Calculated properties

According to PBEsol, the (112̄0) surface plane of trigonal ordered Ga₀.₅Al₀.₅As in P3̄m1 (5.6 Å thick) (remark: doubtful: the cell's symmetry or starting geometry may have kept it from a lower structure) has a work function of 5.18 eV.
According to r²SCAN, the (100) surface plane of orthorhombic Mn₃Si in Pmmn (4.1 Å thick) (remark: doubtful) has a work function of 4.57 eV.
At the WC level, the (112̄0) surface plane of rhombohedral ordered ScSe₀.₅S₀.₅ in R3m (7.3 Å thick) (remark: doubtful) shows a work function of 3.31 eV.
According to r2SCAN+D3(BJ)-ATM, the (001) surface plane of tetragonal VIr₂ in I4₁/amd (17.3 Å thick) has a work function of 5.10 eV.
According to OFR2, a (110) film of Ti3WIr2 (about 9 Å thick ({110} on the underlying cubic axes), with Rh for the outermost Ir) has a work function of 4.41 eV.
According to LDA, the (112̄0) surface plane of trigonal PbMn₂O₆ in P3̄1m (7.4 Å thick) (remark: not the ground state) has a work function of 6.24 eV.
At the GAM level, the (100) surface plane of tetragonal AuAg₈ in I4/mmm (8.6 Å thick) shows a work function of 3.96 eV.
According to HSE12s, a (11-20) film of Zr2WVC4 (about 8 Å thick, with Ta for the outermost Zr) (remark: doubtful: the cells may differ in a second way, such as a distortion that only some of them made, so their differences needn't come from the stated change) has a work function of 4.12 eV.
At the HSE12s level, the (110) surface plane of cubic MgIrRhAl in F4̄3m (10.7 Å thick) shows a work function of 4.44 eV.
According to mBEEF, a slab model of the (101̄0) surface of Ti₂Ge (thickness ≈ 12 Å) has a work function of 4.21 eV.
At the r²SCAN level, the (110) surface plane of tetragonal NbW₃Mo₂ in P4/mmm (8.9 Å thick) shows a work function of 4.67 eV.
At the LAK level, bismuth substituting for tellurium (Bi_Te) (next to 2 Hf and 1 Zr) in a sheet of HfZrS₂Te₂ (25% Bi substitution) shows a work function of 5.21 eV.
According to HSE06, the (100) surface of BaRhIrSn2 in I-4m2 (8.9 Å film) (remark: doubtful) has a work function of 3.79 eV.
According to SCAN+rVV10, the (110) surface plane of monoclinic NbW₄ in C2/m (8.5 Å thick) has a work function of 4.56 eV.
According to HSE06, the (101̄0) surface plane of hexagonal TiPd₂In in P6₃/mmc (11.4 Å thick) has a work function of 4.28 eV.
According to v2-sregTM, the (101̄0) surface plane of hexagonal Sc₃ZnAl₃Ge₂ in P6̄2m (17.6 Å thick) has a work function of 3.44 eV.
According to WC, the (100) surface plane of tetragonal NbPd₄ in I4/m (9.4 Å thick) has a work function of 4.25 eV.
At the PBEsol level, an ultrathin sheet of W₂N₃ shows a work function of 7.01 eV.
According to PBEsol, the (001) surface plane of monoclinic Sr₅Zn₂ in C2/c (8.1 Å thick) has a work function of 2.71 eV.
At the HSE06 level, a slab model of the (110) surface of Pt₂Ag₃ (roughly 9 Å in thickness, corresponding to a {210} face of the cubic parent) shows a work function of 4.66 eV.
According to PBEsol, the (001) surface of Te in Pm-3m (9.7 Å film) (remark: doubtful) has a work function of 4.43 eV. Measurements on Te (P3121) find a work function of 4.95 eV.
At the N12 level, the (101̄0) surface plane of hexagonal Y₃RhGa₃Sn₂ in P6̄2m (18.6 Å thick) shows a work function of 3.13 eV.
According to HSE06, the (11-20) surface of Sr6Pt2Au in P-31m (11.1 Å film) has a work function of 2.61 eV.
According to HSEsol, the (100) surface plane of tetragonal TiRuAgAl in I4̄m2 (5.6 Å thick) has a work function of 4.47 eV.
According to HSEsol, a slab model of the (100) surface of Nb₂In₅ (thickness ~10 Å, Al replacing the outermost In atoms) has a work function of 3.99 eV.
At the AM05 level, the (101) surface plane of tetragonal Ag₂Al in P4/nmm (11.1 Å thick) shows a work function of 4.01 eV.
At the r2SCAN+D3(BJ) level, the (112̄0) surface plane of trigonal Ru₃RhPt₂ in P3m1 (6.8 Å thick) shows a work function of 4.75 eV.
According to PBEsol, the (110) surface plane of tetragonal Sc₄Zr in I4/m (5.1 Å thick) has a work function of 3.07 eV.
At the r²SCAN level, the (100) surface plane of tetragonal YbFe₄Ge₂ in P4₂/mnm (3.5 Å thick) shows a work function of 4.32 eV.
At the rev-vdW-DF2 level, the (101̄0) surface plane of hexagonal LaScCu₄ in P6/mmm (14.6 Å thick) shows a work function of 4.15 eV.
According to r2SCAN+D4, the (100) surface plane of tetragonal Au₅Ag₄ in I4/mmm (4.3 Å thick) (remark: doubtful) has a work function of 4.87 eV.
At the MVS level, a neutral missing sulfur atom (v_S) in a sheet of Nb₂CSSe (cell size N_atoms = 35) (remark: doubtful) shows a work function of 5.45 eV.